First-principles data

At the r2SCAN-L level, MgZnO2 (space group I-42d) shows a hole mass (harmonic mean over directions) of 1.115 m_e.

At the r²SCAN level, Zn4SnSiO8 (space group P3m1) (remark: doubtful) shows a hole mass (harmonic mean over directions) of 1.486 m_e.

At the r2SCAN+D3(BJ) level, C18H8N4O2 (space group C2/m, monoclinic) (+2% [100] uniaxial strain) shows a lattice constant a of 10.55 Å, a lattice constant b of 15.94 Å, a lattice constant c of 3.673 Å, a density of 1.686 g/cm³, a mean distance to the nearest neighbour of 1.201 Å and a shortest distance from N to its first shell of neighbours of 1.310 Å. Measurements on C18H8N4O2 (C2/m) find a = 10.591, b = 16.035, c = 3.802 Å (296 K, X-ray diffraction, on the paper's own axes).

At the TPSS level, CoNi4Si3Y2 (space group P-4m2, tetragonal) (+1% [100] uniaxial strain) shows a density of states within about 0.2 eV of the Fermi level of 0.733 states/eV per atom, a spin polarisation near the Fermi level of -10.59 % and a largest spin moment on one atom of 1.649 μB.

At the SOGGA11 level, AlGa3Te3Se (space group Cm) shows a hole mass (harmonic mean over directions) of 0.509 m_e.

At the GW (G0W0 from r2SCAN) level, FNS (space group P-42_1c, tetragonal) (external pressure of 3 GPa) shows an onset of strong absorption (10 per μm) of 6.472 eV, a reflectance at 589 nm of 8.966 %, a refractive index at 589 nm of 1.855, an extinction coefficient at 589 nm of 0.000, a refractive index at 193 nm of 2.497 and an extinction coefficient at 193 nm of 0.139.

At the HSE06@PBE level, Al4AsGa2P5 (space group Cm, monoclinic) (+3% (001) biaxial strain) shows a computed band gap of 1.9 eV.

At the PBEsol level, NbGeW2Si2 (space group Amm2) shows a formation energy of 0.0 eV/atom.

According to LAK, YAlO3 (space group Pnma) (+1% biaxial strain in the (100) plane) has an electron effective mass of 1.78 m_e.

According to RS-DDH, CdP2Si chalcopyrite (+1.5% (001) biaxial strain) has a computed band gap of 1.8 eV. When unstrained CdP2Si (chalcopyrite, I-42d) is measured, the band gap is 2.21 eV.

According to LDA, Fe3Pd (space group Immm, orthorhombic) has a density of states within about 0.2 eV of the Fermi level of 0.860 states/eV per atom, a mean Fermi velocity of 3.190 10⁵ m/s, a spin polarisation near the Fermi level of -56.55 % and a largest spin moment on one atom of 2.673 μB.

According to PBEsol+D3, antifluorite Li2S (space group Fm-3m, cubic) has a bulk modulus of 47 GPa. In experiments on it, the bulk modulus is 52 GPa.